Calculated properties

Compound, Symmetry, Case, expt., Functional, Volume [Å^3/atom]
Ta3W3Ti2, Immm, -, -, DFT-PBEsol, 16.5
hexagonal Rh6YGe4, "P-6m2, No. 187", -, -, SevenNet-0 (machine-learned potential), 15.8
trigonal Ni2Pt, "P-3m1, No. 164", -, -, DFT-PBEsol, 12.3
orthorhombic Au2MgCa2, "Immm, No. 71", -, -, PET-OMat-S (machine-learned potential), 25.0
tetragonal Al2PtRh2IrMn2, "I-4, No. 82", -, -, SevenNet-l3i5 (machine-learned potential), 14.2
C10H12N4O5S, P1, -, "volume 9.57 Å³/atom (293 K, diffraction)", MACE-MPA-0+D3(BJ) (machine-learned potential), 10.2
tetragonal Zr4HfN5, "I4/mmm, No. 139", -1.2% biaxial strain in the (001) plane, -, DFT-r2SCAN, 11.7
monoclinic La2Si2O7, "C2/m, No. 12", -, La2Si2O7 (P-1): volume 13.17 Å³/atom (diffraction), MS1, 14.8
WAu5, P-62m, +2.4% biaxial strain in the (0001) plane, -, DFT-r2SCAN, 17.5
tetragonal ZnMnSrP, "P4/nmm, No. 129", -, -, DFT-r2SCAN, 20.5
cubic In2PdRh, "Fm-3m, No. 225", -, -, DFT-PBEsol, 16.7
rhombohedral In2Ga2Co3, "R-3m, No. 166", -, -, PET-OMat-S (machine-learned potential), 15.3
orthorhombic Ag3Pt5, "Amm2, No. 38", -1% biaxial strain in the (001) plane, -, PET-OMat-S (machine-learned potential), 16.1
orthorhombic Cu5AuAg2, "Imma, No. 74", -, -, DFT-r2SCAN, 13.8
tetragonal Al5Fe3, "P4/mmm, No. 123", -, -, DFT-PBEsol, 12.3
Nb4MoSi3C8, P3m1, -1.6% biaxial strain in the (0001) plane, -, DFT-r2SCAN, 12.3
tetragonal Mo5W2Ta, "I4/mmm, No. 139", -, -, MS1, 15.8
tetragonal Al3Cr, "I4/mmm, No. 139", -, -, DFT-r2SCAN, 14.7
orthorhombic ZnCaBaS3, "Cmcm, No. 63", -, -, DFT-r2SCAN, 24.7
tetragonal Ta5Zr2, "I4/mmm, No. 139", -, -, MACE-MPA-0 (machine-learned potential), 19.6
BiTaS4, P2/m, -, -, BEEF-vdW, 25.8
Bi4Ga4Se8TeS3, Pm, -, -, PET-MAD-S 1.6+D3(BJ) (machine-learned potential), 26.9
GaAsO3, R3m, -, -, MACE-MPA-0 (machine-learned potential), 13.3
tetragonal In8CuPdNi2, "P422, No. 89", -, -, HSE12+SOC, 19.3